{"compound": "cubic AlNi(1 1 1) surface", "space_group": "Pm3̄m, cubic", "system": "outer planes as cut: Al/Ni/Al/Ni at depths of 0.0/0.8/1.7/2.5 Å", "experiment": "AlNi (CsCl structure (B2), Pm-3m): work function 4.81 eV ((110) face, photoemission low-energy cutoff)", "method": "rev-vdW-DF2", "remark": "not checked against measurements", "work function [eV]": 4.50}
{"compound": "CH₃CH(CH₃)NC(CH₃)N* on Co/Si-terminated CoSi(100)", "method": "rev-vdW-DF2", "net atoms-in-molecules (AIM) charge of the adsorbate [e]": -1.18, "adsorbate-induced work function change, one adsorbate per 1.17 nm² [eV]": -0.78, "largest harmonic frequency of the adsorbed species [cm-1]": 3033}
{"compound": "gaseous TaI4", "system": "10 Pa in a N₂ background of 100 Pa", "method": "unimolecular rate theory on CCSD(T)//PBE0-D3(BJ)", "remark": "the same calculation in ωB97M-V missed its lab check on main-group rates", "lg(k_upper / s⁻¹) at 100 °C, one-step unimolecular decomposition, sum over channels": -25.1, "lg(k_upper / s⁻¹) at 200 °C, one-step unimolecular decomposition, sum over channels": -16.6, "lg(k_upper / s⁻¹) at 300 °C, one-step unimolecular decomposition, sum over channels": -11.3, "lg(k_upper / s⁻¹) at 400 °C, one-step unimolecular decomposition, sum over channels": -7.7, "temperature at which the upper bound on the total single-step unimolecular decomposition rate constant reaches 0.01 s⁻¹ [°C]": 680}
{"compound": "B-doped wurtzite GaN with B on 4.17% of cation sites", "system": "(0001) thin film, +3% epitaxial strain, one Ga₄₆B₂N₄₈ SQS supercell, lowest unconstrained path found for ferroelectric switching of 48 f.u.", "method": "HSE06 on r2SCAN+rVV10 geometries", "theoretical E_g (at the transition state) [eV]": 2.87}
{"compound": "[FeF₂(OH)(H₂O)₃] in water", "system": "distorted octahedral, sextet", "method": "B3LYP-D4/C-PCM with no outer waters", "highest harmonic frequency [cm-1]": 3826}
{"compound": "fluorinated wurtzite ZnO(10-10), with 11.9 F per nm²", "system": "Mo atom (in ClMoO2; bonded to 2 O and Cl, and to O and F of the surface) of reacted MoO2Cl2 (split into ClMoO2 (on F, O and Zn) and Cl (on Zn)), adsorbed at a surface density of 0.75 × 10¹⁴ per cm²", "method": "r2SCAN ΔSCF on r2SCAN+rVV10 geometries", "remark": "not checked against measurements; the surface is metastable, as it has a lower form; other products may be lower; functionals disagree widely; less sure for a transition metal in a compound", "initial-state Mo 3d5/2 binding-energy shift vs. Mo bound to 2 O and 2 Cl in MoO₂Cl₂(g) [eV]": 1.27}
{"compound": "single F-for-Ta substitution 3.7 Å deep in the N-terminated ε-TaN(101̄1) slab", "system": "F moves off-site on relaxation", "method": "rev-vdW-DF2", "remark": "this method missed its lab check on pure metals; metastable, as a structure with a displaced host atom lies lower", "ΔE for host + HF(g) → host with F replacing one Ta + ½ H₂(g) + Ta(s) [eV]": 3.78}
{"compound": "isolated neutral Be–Nb atom pair", "system": "classical trajectories on the repulsive branch of the lowest potential curve found, at the stated c.m. energy", "method": "scalar-relativistic CCSD(T)", "remark": "not checked against measurements", "momentum-transfer cross section at 100 eV [Å²]": 2.23, "momentum-transfer cross section at 300 eV [Å²]": 1.20, "momentum-transfer cross section at 1000 eV [Å²]": 0.529, "momentum-transfer cross section at 3000 eV [Å²]": 0.213}
{"compound": "MoCp adsorbed on Mo(110) precovered with 10.7 O per nm²", "system": "in-plane cell area 1.12 nm²", "method": "rev-vdW-DF2", "remark": "the layer has a lower arrangement that the search missed", "net atoms-in-molecules (AIM) charge of the adsorbate [e]": 0.67, "adsorption-induced work function change [eV]": -0.91, "largest harmonic frequency of the adsorbed species [cm-1]": 3173}
{"compound": "the aqueous cleavage of the Si-N bond of Si(NH2)3-NHSiH3 (a cluster model of silicon nitride) by H2F3⁻", "system": "3 further explicit waters, etchant at 1 mol/L, associative path", "method": "ωB97M-V/C-PCM//B3LYP-D4", "remark": "this method missed its lab check; probably overstates the barrier, as another protonated group would leave first; ωB97M-V's Si-N barriers are far below those from measured etch rates", "Δ‡G at 25 °C (greatest increase from the reactants or any preceding local minimum) [kJ/mol]": 44.1, "log10 of the Eyring rate constant per bond (s⁻¹) at 25 °C and 1 M etchant": 5.1}
{"compound": "antiparallel bilayer SnS₂ sliding from AbC AcB to AbC BaC stacking", "system": "out-of-plane pressure of 2 GPa, stacking labeled bottom to top, anions in uppercase", "method": "rev-vdW-DF2", "remark": "not checked against measurements; sensitive to the choice of valence shells", "sliding energy barrier [meV per unit cell]": 39.38, "sliding barrier per area ΔE/A [meV/Å^2]": 3.365, "max. interlayer shear stress [MPa]": 795}
{"compound": "the reaction CH3NCH2* → CH3NCH* + H* on N/Ti-terminated TiN(100)", "method": "r2SCAN+rVV10//rev-vdW-DF2", "remark": "not checked against measurements", "ΔE_r (each adsorbed species calculated separately) [eV]": 0.48}